Formula	Symmetry	Case	Functional	Volume per atom [A^3/atom]	expt.
FeCo2Si	Fm-3m	-	DFT-r2SCAN	11.0	-
anatase TiO2	I41/amd	+1.5% biaxial strain in the (001) plane	DFT-PBEsol	11.4	unstrained TiO2 (I41/amd): volume 11.36 Å³/atom (diffraction)
MgLiH2	P4/mmm	-	vdW-DF	12.4	-
Y2GdN3	P-3m1	-	MACE-MPA-0 (machine-learned potential)	15.1	-
GeSb2Se4	I-4m2	pressurized to 0.5 GPa	DFT-PBEsol	25.2	-
AuYOTe	P3m1	-	DFT-PBEsol	22.4	-
SnGe3Te4	C2/m	uniaxial [001] strain of +1.6%	DFT-PBEsol	27.0	-
SnBaS2	P21/c	-	SevenNet-0 (machine-learned potential)	31.5	volume 28.57 Å³/atom (diffraction)
Mg4Cd3O7	Imm2	uniaxial [010] strain of +0.5%	DFT-r2SCAN	13.6	-
NiCo7Fe8	P4/mmm	(001) biaxial strain, ε = +1%	DFT-PBE	11.6	-
Hg7Mo	Fm-3m	-	PET-OMat-S (machine-learned potential)	22.1	-
pyrochlore Os2Bi2O7	-	-	SevenNet-l3i5 (machine-learned potential)	13.0	-
AuHf2	I4/mmm	uniaxial [100] strain of -0.75%	revTPSS	19.8	unstrained AuHf2 (I4/mmm): volume 20.19 Å³/atom (diffraction)
Ta2O5	Cmmm	(001) biaxial strain, ε = -2.4%	DFT-PBEsol	13.2	unstrained Ta2O5 (Pmmm): volume 12.73 Å³/atom (diffraction)
Cd4SSe3	Cm	-	Stillinger-Weber (force field)	26.9	-
Hf2Zr2TiN5	R-3m	-	rSCAN	11.3	-
CsCl-type RhMg	-	-	DFT-PBEsol	14.7	volume 14.88 Å³/atom (diffraction)
Al4P3As	Amm2	-	DFT-PBE	21.8	-
GeSb2Se2Te2	I-4m2	-	DFT-r2SCAN	29.4	-
B1 AgBr	-	starting from the halite prototype	PET-OMAD-S (machine-learned potential)	22.9	volume 24.07 Å³/atom (diffraction)
AlGaN2	Cm	-	DFT-PBE	11.2	-
Zn3P2	Pn-3m	-	PET-OMat-S (machine-learned potential)	18.7	Zn3P2 (P42/nmc): volume 18.59 Å³/atom (diffraction)
SnZrTe4	I-4	-	DFT-PBEsol	35.7	-
HgMgSeTe	Pmm2	-	PET-OMat-S (machine-learned potential)	32.1	-
In3P2Sb	P3m1	-	DFT (LDA)	27.8	-
GaScYN3	P3m1	-	WC	11.6	-
SnSiGe2	R3m	-	MACE-MPA-0 (machine-learned potential)	25.3	-
SnSi5C6	P3m1	(0001) biaxial strain, ε = -0.8%	GFN1-xTB (tight binding)	11.4	-
GaIn3Te2S2	P3m1	-	PBE+D3(BJ)	29.4	-
PbSe	Cmcm	-	DFT (LDA)	26.8	PbSe (Fm-3m): volume 28.67 Å³/atom (298 K, diffraction)
GeHfCSn	P3m1	-	DFT-PBE	19.9	-
MgSiO3 ilmenite	-	-	DFT-PBE	9.0	volume 8.75 Å³/atom (diffraction)